{"formula": "GeSSe", "case": "sheet", "xc": "DFT-PBE", "remark": "doubtful", "electron affinity [eV]": 5.92}
{"formula": "AlI3O9", "sg": "No. 173", "xc": "DFT-PBEsol", "E_f [eV atom⁻¹]": -0.96}
{"formula": "Ag8SO3", "sg": "No. 216", "xc": "PBE+D3(BJ)", "directionally averaged hole effective mass (harmonic mean) [m_e]": 0.469}
{"formula": "BiSbSeTe2", "sg": "No. 160", "xc": "PBE+D3(BJ)", "remark": "without LO-TO splitting", "highest optical phonon frequency at Γ [cm⁻¹]": 170}
{"formula": "Ta2O5", "sg": "Pmmn", "case": "(010) surface, 6.6 Å film", "xc": "PBE0@PBE", "electron affinity [eV]": 2.83, "measured": "Ta2O5 (phase not stated): electron affinity = 3.3 eV"}
{"formula": "magnesium metagermanate (MgGeO3)", "sg": "No. 12", "case": "(100) slab, film 6.2 angstroms in thickness", "xc": "RPBE", "calculated direct band gap [eV]": 3.221, "measured": "bulk MgGeO3 (Pbca): optical gap = 5.68 eV (polycrystal, 295 K, diffuse reflectance)"}
{"formula": "SnSi2(100) surface", "sg": "No. 141", "case": "hydrogen-terminated film, 4.1 Å thick", "xc": "RPBE", "electron affinity [eV]": 3.18}
{"formula": "wurtzite CdSe", "sg": "P63mc", "case": "(11-20) surface, 6.5 Å film", "xc": "DFT-PBE", "electron affinity [eV]": 3.99, "measured": "CdSe (hexagonal, P63mc): electron affinity = 4.95 eV"}
{"formula": "IrTiO4(010) surface", "sg": "No. 65", "case": "film 6.4 angstroms in thickness", "xc": "DFT-r2SCAN", "surface energy [J/m2]": 1.03}
{"formula": "thallium gallium telluride (TlGaTe2)", "sg": "No. 140", "xc": "DFT-PBEsol", "length of lattice vector a [Å]": 8.348, "unit-cell parameter c [Å]": 6.766, "density [g/cm³]": 7.457, "mean distance to the closest neighbouring atom [Å]": 2.838, "average distance between Tl and its 10 nearest neighbours [Å]": 3.492, "measured": "a = 8.43, c = 6.858 Å (TlSe type, 298 K, X-ray powder diffraction)"}
{"formula": "Ga2AlSbAs2", "sg": "Imm2", "case": "(010) surface, 8.3 Å film", "xc": "DFT-PBE", "electron affinity [eV]": 3.85}
{"formula": "CuAl(001) surface", "sg": "No. 12", "case": "film 13.0 angstroms in thickness", "xc": "DFT (LDA)", "remark": "doubtful: it includes the strain energy of another functional's geometry", "surface energy [J/m2]": 1.19}
{"formula": "NbLi3S4", "sg": "No. 215", "xc": "DFT-PBEsol", "V/N [A^3/atom]": 27.5}
{"formula": "L12-ordered CuAu3(111) surface", "case": "film 11.5 angstroms in thickness", "xc": "DFT (LDA)", "remark": "doubtful", "DOS within ~0.2 eV of EF [states/eV per atom]": 0.422}
{"formula": "ordered Ga0.25Al0.75N", "sg": "No. 156", "case": "iron atom occupying a gallium lattice site, 1 of 4 replaced", "xc": "DFT-PBEsol", "length of lattice vector a [Å]": 3.130, "unit-cell parameter c [Å]": 10.09, "mean distance between the dopant and its 4 nearest neighbours [Å]": 1.946, "relative change in volume per atom [%]": 0.086}
{"formula": "Ti5HfN6", "sg": "No. 2", "case": "bismuth atom occupying a titanium lattice site (site 1 of 3), 1 of 15 replaced", "xc": "DFT-r2SCAN", "length of lattice vector a [Å]": 3.077, "unit-cell parameter b [Å]": 6.152, "unit-cell parameter c [Å]": 6.881, "mean distance between the dopant and its 6 nearest neighbours [Å]": 2.316, "relative change in volume per atom [%]": 4.003}
{"formula": "TiZrBa2O6", "sg": "No. 99", "xc": "rSCAN", "remark": "doubtful", "directionally averaged hole effective mass (harmonic mean) [m_e]": 1.247}
{"formula": "wurtzite AlN", "sg": "P63mc", "xc": "DFT (LDA)", "remark": "doubtful: it includes the strain energy of another functional's geometry", "E_f [eV atom⁻¹]": -1.78, "measured": "formation enthalpy = -318.4 kJ/mol (wurtzite, 300 K)"}
{"formula": "Li4GeSiS6(010) surface", "sg": "No. 8", "case": "film 11.8 angstroms in thickness", "xc": "PBE+D3", "remark": "doubtful: it includes the strain energy of another functional's geometry", "surface energy [J/m2]": 0.41}
{"formula": "B2 TiRu(110) surface", "case": "film 10.9 angstroms in thickness", "xc": "DFT-PBE", "mean distance to the closest neighbouring atom [Å]": 2.614, "vertical distance between the film's topmost and bottommost nuclei [Å]": 8.717, "smallest interatomic separation [Å]": 2.536}
{"formula": "ilmenite lithium niobate", "case": "neutral vacant oxygen site, supercell of 40 atoms", "xc": "PBE0@PBE", "calculated width of the largest electronic gap close to EF [eV]": 3.748, "calculated HOMO-LUMO gap [eV]": 2.628, "measured": "undoped LiNbO3 (R3c): optical gap = 3.81 eV (optical absorption)"}
{"formula": "SnHf3Y4O14", "sg": "No. 166", "xc": "DFT-PBE", "directionally averaged hole effective mass (harmonic mean) [m_e]": 1.123}
{"formula": "PbSb2O3S3", "sg": "Cm", "case": "neutral Pb-on-Sb antisite, 27-atom cell, from the pure elements", "xc": "DFT (LDA)", "remark": "doubtful: it includes the strain energy of another functional's geometry", "energy of formation [eV]": 1.99}
{"formula": "Mg2AsI(11-20) surface", "sg": "No. 160", "case": "film 8.8 angstroms in thickness", "xc": "HSE06@PBE", "ionisation energy [eV]": 5.57}
{"formula": "Mg2SrCO(11-20) surface", "sg": "No. 156", "case": "film 7.5 angstroms in thickness", "xc": "DFT-PBEsol", "vacuum work function [eV]": 2.94}
{"formula": "ScSiGeNbTe8", "sg": "No. 8", "xc": "PET-OMAD-S (machine-learned potential)", "V/N [A^3/atom]": 27.2}
{"formula": "PbSrTe2(11-20) surface", "sg": "No. 166", "case": "film 4.7 angstroms in thickness", "xc": "DFT-PBEsol", "electron affinity [eV]": 2.69}
{"formula": "Ru", "sg": "Fm-3m", "case": "(111) surface, 13.2 Å film", "xc": "DFT-r2SCAN", "calculated bandgap energy [eV]": 0.00, "measured": "bulk Ru (hexagonal, P63/mmc): band gap = 0 eV (a metal, no gap)"}
{"formula": "α-quartz silica", "sg": "No. 154", "xc": "LAK", "remark": "doubtful: it includes the strain energy of another functional's geometry", "E_f [eV atom⁻¹]": -3.07, "measured": "formation enthalpy = -910.94 kJ/mol (alpha quartz)"}
{"formula": "B4N3P(010) surface", "sg": "No. 8", "case": "film 3.9 angstroms in thickness", "xc": "DFT-PBEsol", "calculated bandgap energy [eV]": 0.41}
{"formula": "Na6AsPSe8", "sg": "No. 81", "xc": "revPBE", "V/N [A^3/atom]": 27.2}
{"formula": "nickel monosilicide (NiSi)", "sg": "No. 59", "case": "(010) slab, film 14.6 angstroms in thickness", "xc": "DFT (LDA)", "remark": "doubtful: it includes the strain energy of another functional's geometry", "surface energy [J/m2]": 2.00}